{"formula": "ThCr2Si2-type LaCo2P2", "expt.": "net moment = 0.184 μB/atom (at 2 K, from Arrott plots of the magnetisation, on a single crystal)", "xc": "LDA", "net magnetic moment μ [μ_B/atom]": 0.11}
{"formula": "monoclinic Nb2O2F3", "sg": "No. 15", "case": "+2% equibiaxial strain in (001)", "xc": "PBEsol", "longest F bond length in the first coordination shell [Å]": 2.114, "out-of-plane strain ε_⊥ for the (001) orientation [%]": -1.995}
{"formula": "hexagonal CaCu5", "sg": "No. 191", "case": "+1% equibiaxial strain in (0001)", "xc": "r2SCAN", "out-of-plane strain ε_⊥ for the (0001) orientation [%]": -0.952}
{"formula": "hexagonal Sb", "sg": "No. 194", "xc": "PBE", "remark": "doubtful", "energy relative to the Pm-3m phase [meV per atom]": 221.2}
{"formula": "VSnS2Se2", "case": "two-dimensional structure", "xc": "PBE", "remark": "doubtful", "vacuum work function [eV]": 5.56}
{"formula": "orthorhombic Hf3Nb5C2N6", "sg": "No. 38", "case": "+2% equibiaxial strain in (001)", "xc": "r2SCAN", "remark": "doubtful", "E_strain [meV per atom]": 14.88}
{"formula": "rhombohedral MgAl", "sg": "No. 166", "case": "-2% [1-100] uniaxial strain", "xc": "MEAM (force field)", "E_strain [meV per atom]": 1.425, "σ_uniaxial (tensile > 0) [GPa]": -1.158}
{"formula": "Ti2W3CN4", "sg": "P3m1", "case": "-1.5% biaxial strain in the (0001) plane, other dimensions held", "xc": "PET-MAD-S 1.6 (machine-learned potential)", "E_strain [meV per atom]": 9.332, "average in-plane stress (tensile positive) [GPa]": -10.27}
{"formula": "monoclinic Mg3Zn5O8", "sg": "No. 8", "xc": "mBJ", "calculated bandgap [eV]": 3.33}
{"formula": "cubic SrPbTi2O6", "sg": "No. 225", "xc": "PBE", "volume [Å³/atom]": 12.4}
{"formula": "orthorhombic SbNbO4", "sg": "No. 52", "expt.": "SbNbO4 (Pna21): volume = 13.47 Å³/atom (diffraction)", "xc": "PBEsol", "volume [Å³/atom]": 13.6}
{"formula": "rhombohedral ScYAl2O6", "sg": "No. 155", "case": "at 3 GPa", "xc": "PBEsol", "calculated E_g^dir [eV]": 4.100}
{"formula": "Mn2TlP3", "sg": "P-6m2", "case": "at 9 GPa", "xc": "PBEsol", "calculated density [g/cm³]": 7.891, "average nearest-neighbor distance [Å]": 2.382, "mean distance d_avg of the 8 nearest atoms from the Tl site [Å]": 3.036}
{"formula": "cubic GaB3P4", "sg": "No. 215", "case": "ordered, space group P-42m", "xc": "GFN1-xTB (tight binding)", "volume [Å³/atom]": 14.6}
{"formula": "tetragonal Hg6ZnS7", "sg": "No. 119", "case": "at 2 GPa", "xc": "LDA", "unit-cell edge length a [Å]": 4.016, "c-axis lattice parameter [Å]": 40.31, "calculated density [g/cm³]": 7.626, "average nearest-neighbor distance [Å]": 2.459, "distance from zinc to the closest atom in its first coordination shell [Å]": 2.317, "longest Zn bond length in the first coordination shell [Å]": 2.317}
{"formula": "MnIn2O4", "sg": "Fd-3m", "case": "-1.5% biaxial strain in the (001) plane", "xc": "PBE+U", "net magnetic moment μ [μ_B/atom]": 0.00}